Q: What does MACE-MPA-0 (machine-learned potential) give for HfTiCoSi2 (No. 119) (remark: without LO-TO splitting)?
A: The highest optical phonon frequency at Γ is 549 1/cm.

Task: estimate the rev-vdW-DF2 result for boron nitride (No. 187).
Answer: atomic volume 8.8 Å^3/atom
Experiment gives BN (F-43m) a volume of 5.91 Å³/atom (diffraction).

Q: What does DFT-r2SCAN give for FeCo2Pd (No. 123) (remark: doubtful: it includes the strain energy of another functional's geometry)?
A: The formation energy from the elements is -0.02 eV atom⁻¹.

Task: estimate the DFT-PBEsol result for Pd3Ta2S8 (P-3m1).
Answer: calculated smallest direct gap 1.304 eV